DFT results

When the (110) surface plane of tetragonal Li<sub>2</sub>ClF (P4/mmm) (21.2 Å thick film) is calculated with HSE06+D3(BJ), the calculated E<sub>g</sub>^dir is 7.648 eV.

We ran HSE06@PBE on an atomically thin sheet of trigonal MgBrI (P3m1) (2-layer stack) and found that its calculated E<sub>g</sub>^dir is 4.332 eV.

When HfZrO4 (Pc) is calculated with DFT-LDA, the calculated E<sub>g</sub>^dir is 4.045 eV.

We ran HSE06 hybrid DFT on the (11-20) surface plane of rhombohedral ordered AlP<sub>0.5</sub>As<sub>0.5</sub> (R3m) (13.8 Å thick film) and found that its calculated E<sub>g</sub>^dir is 1.950 eV.

We ran PBEsol+D3(BJ) on an atomically thin sheet of rhombohedral InSbSTe<sub>2</sub> (R3m) (2-layer stack) and found that its calculated E<sub>g</sub>^dir is 0.730 eV.

When InAl2P3 (Imm2) is calculated with r2SCAN meta-GGA, the calculated E<sub>g</sub>^dir is 1.957 eV.

When an atomically thin sheet of monoclinic In<sub>6</sub>Se<sub>5</sub>S (Cm) (2-layer stack) is calculated with HSE06@PBE, the calculated E<sub>g</sub>^dir is 1.754 eV.

We ran HSE06@PBE on the (10-10) surface plane of wurtzite Si<sub>0.5</sub>Ge<sub>0.5</sub> (slab thickness 16.9 Å, H-passivated) and found that its calculated E<sub>g</sub>^dir is 1.259 eV.

We ran DFT (PBE) on the (110) surface plane of tetragonal Sc<sub>2</sub>YN<sub>3</sub> (I4/mmm) (4.6 Å thick film) and found that its calculated E<sub>g</sub>^dir is 0.328 eV.

As measured, bulk GeSe2 (P21/c) has a band gap of 2.5 eV (crystalline). We ran HSE06@PBE on the (110) surface of cristobalite-like GeSe2 (I-42d) (8.1 Å film) and found that its calculated E<sub>g</sub>^dir is 2.400 eV.

We ran HSE06@PBE on the (100) surface plane of tetragonal Li<sub>3</sub>PS<sub>4</sub> (I-42m) (14.0 Å thick film) and found that its calculated E<sub>g</sub>^dir is 3.139 eV.

When an atomically thin sheet of monoclinic ordered Hf<sub>0.5</sub>Zr<sub>0.5</sub>Se<sub>2</sub> (C2/m) (2-layer stack) is calculated with HSEsol, the calculated E<sub>g</sub>^dir is 0.923 eV.

Measurements on La2O3 (C-form, Ia-3) find an optical gap of 5.6 eV (film, onset of strong absorption, UV absorption edge). When the (0001) surface plane of A-La<sub>2</sub>O<sub>3</sub> (12.4 Å thick film) is calculated with vdW-DF2, the calculated E<sub>g</sub>^dir is 3.906 eV.

We ran DFT (PBE) on rhombohedral Li<sub>6</sub>TeO<sub>6</sub> (R-3) and found that its calculated E<sub>g</sub>^dir is 2.675 eV.

We ran GLLB-SC on an atomically thin sheet of monoclinic ordered W<sub>0.5</sub>Mo<sub>0.5</sub>Te<sub>2</sub> (Cm) (1-layer slab) and found that its calculated E<sub>g</sub>^dir is 1.645 eV.

Measurements on bulk SiO2 (P42/mnm) find an optical gap of 8.75 eV (single crystal, 290 K, optical absorption threshold). We ran HSE06@PBE on the (0001) surface plane of α-quartz SiO<sub>2</sub> (P3<sub>2</sub>21) (9.2 Å thick film) and found that its calculated E<sub>g</sub>^dir is 5.537 eV.